Within rev-vdW-DF2, HgTe (mercury telluride) in P3<sub>2</sub>21 (under 2 GPa) (remark: without LO-TO splitting) is found to have a highest phonon wavenumber at q = 0 (without LO–TO splitting) of 160 cm^-1. In the lab, HgTe (zinc blende, F-43m) shows a highest zone-centre phonon of 116 cm⁻¹ (film, 1.5 K, resonant Raman scattering). Within PET-MAD-S 1.6 (machine-learned potential), AuGaTe<sub>2</sub> in P3m1 (+1% biaxial strain parallel to (0001)) is found to have a V/N of 31 A^3/atom. LaPdGa<sub>6</sub> in P4/mmm (-1.2% biaxial strain parallel to (110)) was studied in PET-OMAD-S (machine-learned potential), where its V/N equals 19 A^3/atom. Within MACE-MPA-0 (machine-learned potential), HfZr3N4 in Pm-3m is found to have a compression modulus of 258 GPa. Within DFT-LDA, Pb2Sn2TeSSe2 in P4/mmm (+0.75% biaxial strain in the (100) plane) is found to have an E(ε) − E(0) of 1.019 meV atom⁻¹ and an average in-plane stress (tensile positive) of 0.783 GPa. Within PET-MAD-S 1.6+D3(BJ) (machine-learned potential), HfPtS4 in P2/m (-1.5% biaxial strain in the (100) plane) is found to have an E(ε) − E(0) of 3.862 meV atom⁻¹ and an average in-plane stress (tensile positive) of -2.012 GPa. Na2Li2OSe in R-3m was studied in DFT (PBE), where its V/N equals 18 A^3/atom. w-indium nitride was studied in MS2, where its formation energy equals 0.1 eV/atom. In experiments on InN (P63mc), the formation enthalpy is -4.6 kcal/mol, or -0.0997 eV/atom (wurtzite, 298 K). Within DFT (PBEsol), Ag2CuSn in P21/m (+2% biaxial strain in the (001) plane) is found to have a V/N of 17 A^3/atom. SnSiO<sub>4</sub> in P-3m1 was studied in optB88-vdW, where its V/N equals 23 A^3/atom. Within DFT (PBEsol), HfMoN<sub>2</sub> in P4/mmm is found to have a V/N of 11 A^3/atom. SnSi<sub>2</sub> in C2/m was studied in DFT (PBE), where its V/N equals 25 A^3/atom. Within DFT (PBEsol), Cs<sub>2</sub>HfS<sub>3</sub> in P2<sub>1</sub>/m (-0.75% strain applied along the [001] axis) is found to have an average electron effective mass of 0.70 mₑ. AgInW<sub>2</sub>O<sub>8</sub> (silver indium tungstate) in P2/c (-1.6% biaxial strain parallel to (001)) was studied in PBE0@PBE, where its computed smallest valence-to-conduction band gap at the same k-point equals 4.605 eV. In experiments on AgInW2O8 (P2/c), the band gap is 3.12 eV (nanostructure, UV-vis diffuse reflectance). Within GLLB-SC, Hf<sub>3</sub>GeO<sub>8</sub> in P2/m (under 3 GPa) is found to have an average electron effective mass of 0.62 mₑ. Pb3GeSn2 in Cm was studied in DFT-LDA, where its V/N equals 33 A^3/atom. Within DFT (PBE), CdZnSeTe in P3m1 is found to have a formation energy of -0.5 eV/atom. Fe<sub>3</sub>PtNi<sub>8</sub> in Pmmm (+3% (100) biaxial strain, out-of-plane dimension fixed) was studied in DFT (PBEsol), where its D(E) averaged from about 0.4 eV below to about 0.4 eV above E<sub>F</sub> equals 0.948 states/eV per atom, its spin polarization P close to the Fermi level equals -56.35 %, its largest local magnetic moment (spin contribution) equals 2.968 μB and its average in-plane stress (tensile positive) equals 12.64 GPa. Within DFT (PBEsol), hcp nickel ([1-100] axis strained by +1.6%, remaining dimensions unchanged) (remark: without LO-TO splitting) is found to have a highest phonon wavenumber at q = 0 (without LO–TO splitting) of 298 cm^-1. Ba<sub>2</sub>FeNbO<sub>6</sub> (barium iron niobate) in P4/mmm was studied in HSE03 (remark: not the ground state), where its computed bandgap energy equals 0.0 eV. SrFe<sub>2</sub>P<sub>2</sub> in I4/mmm (at the lattice parameters of SrFe<sub>2</sub>As<sub>2</sub>) was studied in DFT-LDA, where its computed bandgap energy equals 0.0 eV. As measured, unstrained SrFe2P2 (I4/mmm) has a band gap of 0 eV (a metal, no gap). Within DFT (PBE), MgAuP in P-62m (at the lattice parameters of MgAgP) is found to have a computed bandgap energy of 0.0 eV. Re2SSeTe2 in P3m1 (on the lattice of W2SSeTe2) was studied in DFT-LDA, where its magnetic moment per atom equals 0.0 μ_B/atom. TiTaCo<sub>6</sub> in P4/mmm was studied in EAM (force field), where its V/N equals 12 A^3/atom. Within DFT-LDA, Ga<sub>4</sub>PAs<sub>2</sub>Sb in P3m1 is found to have a V/N of 23 A^3/atom. CsCl-type nickel monosilicide was studied in DFT (PBEsol), where its D(E) averaged from about 0.2 eV below to about 0.2 eV above E<sub>F</sub> equals 0.314 states/eV per atom and its avg. Fermi velocity v<sub>F</sub> equals 6.836 10⁵ m/s. Within PET-OMat-S (machine-learned potential), hexagonal niobium disilicide (-1.5% strain applied along the [1-100] axis) is found to have a V/N of 15 A^3/atom. In experiments on unstrained NbSi2 (P6222), the volume is 14.60 Å³/atom (diffraction). TiNbAl<sub>2</sub> in Amm2 was studied in SevenNet-l3i5 (machine-learned potential), where its formation energy equals -0.4 eV/atom. Within DFT (PBE), Co<sub>5</sub>Ag<sub>6</sub>Al in P3m1 is found to have a crystallographic density D<sub>x</sub> of 9.004 g/cc, an average nearest-neighbour interatomic distance of 2.639 angstrom, a lattice parameter along the a axis of 2.763 angstrom, a unit-cell parameter c of 27.03 angstrom and an average Al-site bond length (12 nearest neighbors) of 2.807 angstrom. TaNbTe8 in P422 was studied in DFT-LDA, where its formation energy equals -0.2 eV/atom. PbTiO<sub>3</sub> (lead titanate) in Amm2 was studied in DFT-LDA, where its V/N equals 12 A^3/atom. As measured, PbTiO3 (P4mm) has a volume of 12.66 Å³/atom (90 K, diffraction). Ba<sub>3</sub>PbNb<sub>2</sub>O<sub>9</sub> in P6<sub>3</sub>/mmc (-1% biaxial strain parallel to (0001)) was studied in PET-OMAD-S (machine-learned potential), where its V/N equals 16 A^3/atom.